Calculated properties

Calculations on the (1 0 2) surface of ordered Hg$_{0.5}$Cd$_{0.25}$Zn$_{0.25}$S (I$\bar{4}$2m) with r2SCAN+rVV10 yield a semilocal ionization energy of 5.98 eV and an electron affinity E$_{ea}$ calculated with a semilocal XC functional of 5.18 eV.
With HSE06, we obtain for alpha-cristobalite SiO$_{2}$ a calculated minimum direct band gap of 7.51 eV. In the lab, SiO2 (P42/mnm) shows an optical gap of 8.75 eV (single crystal, 290 K, optical absorption threshold).
Calculations on SnVO$_{4}$ (P$\bar{1}$) with r2SCAN+U yield an elastic shear modulus of 100 GPa and a Young's modulus of elasticity of 258 GPa.
With r²SCAN, we obtain for MnFeB$_{3}$ (Cmcm) an incompressibility of 223 GPa.
With HSE06, we obtain for ordered In$_{1.5}$Al$_{0.5}$O$_{3}$ (R$\bar{3}$) a calculated band gap of 3.39 eV.
Calculations on Y8Ni3SnF32 (C2/m) with r2SCAN+U yield an elastic shear modulus of 28 GPa and a Young's modulus of elasticity of 73 GPa.
With r²SCAN, we obtain for Magnéli phase V$_{5}$O$_{9}$ (P$\bar{1}$) a total magnetic moment per atom of 0.50 μB per atom.
With HSE06, we obtain for perovskite SmInO$_{3}$ (remark: 4f levels left out) a calculated minimum direct band gap of 4.25 eV and a calculated energy gap including spin-orbit interaction of 4.24 eV. In experiments on SmInO3 (Pnma), the optical gap is 4.12 eV (powder, diffuse reflectance).
With r²SCAN, we obtain for RuTe$_{2}$ (Pa$\bar{3}$) a cell volume per atom of 22.2 Å³ per atom. In experiments on it, the volume is 21.75 Å³/atom (diffraction).
Calculations on Rh$_{7}$Te$_{10}$ (P$\bar{1}$) with r2SCAN+rVV10 yield a crystallographic density D$_{x}$ of 8.74 g/cm3, an E$_{hull}$ (compound itself excluded from the hull) of 8 meV per atom, a cohesive energy (E$_{coh}$) of 4.31 eV per atom and a density of states at the Fermi energy of 0.45 per eV per atom.
With r2SCAN+rVV10, we obtain for SrCu$_{2}$Ga (R$\bar{3}$m) an elastic shear modulus of 30 GPa and a Young's modulus of elasticity of 77 GPa.
Calculations on the (10$\bar{1}$0) surface of ordered Mg$_{0.2}$Hg$_{0.8}$Te (P3m1) with r2SCAN+rVV10 yield a surface energy of 0.26 J m⁻².
Calculations on the (1 1 0) surface of ordered Mg$_{0.1875}$Cd$_{0.0625}$Zn$_{0.75}$S (I$\bar{4}$3m) with r²SCAN yield a surface energy of 0.55 J m⁻².
Calculations on RbScO$_{2}$ (P6$_{3}$/mmc) with HSE06 yield a formation energy from the elements of -2.77 eV per atom.
Calculations on the (0 0 1) surface of ZrTe$_{3}$ (P2$_{1}$/m) with r2SCAN+rVV10 yield a surface energy of 0.20 J m⁻².
Calculations on Cd$_{2}$SiS$_{4}$ (I$\bar{4}$) with r2SCAN+rVV10 yield an elastic shear modulus of 21 GPa and a Young's modulus of elasticity of 53 GPa.
With rev-vdW-DF2, we obtain for massicot (PbO) a total magnetic moment per atom of 0.00 μB per atom.
Calculations on a neutral Hf vacancy in Ba2HfTiO6 (Fm-3m) (Hf-rich) with r²SCAN yield an E$_{form}$ of 14.53 eV.
Calculations on Pb2SiSe4 (P21/c) with HSE06 yield a calculated minimum direct band gap of 2.19 eV and a calculated energy gap including spin-orbit interaction of 1.92 eV.
With r²SCAN, we obtain for the (0001) surface of Nb$_{4}$Au (R$\bar{3}$m) a workfunction of 4.32 eV.
With r²SCAN, we obtain for Ba$_{2}$Mg$_{3}$Si$_{4}$ (C2/m) a total magnetic moment per atom of 0.00 μB per atom.
Calculations on Pb$_{3}$TiO$_{5}$ (P4mm) with HSE06 yield a total magnetic moment per atom of 0.00 μB per atom.
With a hydrogen-like model (on r2SCAN's band mass), we obtain for interstitial Si in Cd2Ta2O7 (Fd-3m) (remark: a hydrogen-like estimate) a donor transition level below the conduction band minimum of 0.00 eV.
Calculations on AuIrTe$_{4}$ (P2/m) with r2SCANh yield a cell volume per atom of 27.4 Å³ per atom.